First-principles data

Formula, Symmetry, Case, Method, Result, measured
ReBe8Sn3Si4P16, I-4, -, HSE06, calculated band gap 1.1 eV, -
Ce3Au2Sb3, P63/mmc, -, r2SCAN, ΔEf -1.1 eV/atom, -
Er6Ni12Al18N, Cmmm, non-spin-polarized, r2SCAN, volume 15 A^3/atom, -
Rb2InGe4As7, Cm, -, r²SCAN+rVV10, volume 28 A^3/atom, -
rock salt CrN, -, -, r²SCAN+U, K0 270 GPa, "bulk modulus = 257 GPa (powder, 300 K, synchrotron X-ray diffraction in a large-volume press)"
Ca2(O2)F2, C2/m, -, HSE06, calculated band gap 5.8 eV, -
RbCuTe2, P4/nmm, (112) surface, r²SCAN+rVV10, work function Φ 4.2 eV, -
WRu2, I41/amd, -, r2SCAN, K0 327 GPa, -